Computed values

Q: What does PBE0@PBE give for CaAg2GeO4 (space group #121)?
A: The theoretical minimum direct band gap is 2.708 eV.

Task: estimate the HSE06@PBE result for MgCdTe2 (space group #160) (lattice fixed to that of MgZnTe2).
Answer: theoretical minimum direct band gap 2.459 eV

Q: What does GW (G₀W₀@PBE) give for rocksalt MgTe (under an applied pressure of 3 GPa)?
A: The theoretical minimum direct band gap is 3.308 eV.
In the lab, MgTe (F-43m) at ambient pressure shows a band gap of 3.6 eV.

Q: What does GW (G₀W₀@PBE) give for antifluorite Mg2C?
A: The theoretical minimum direct band gap is 2.194 eV.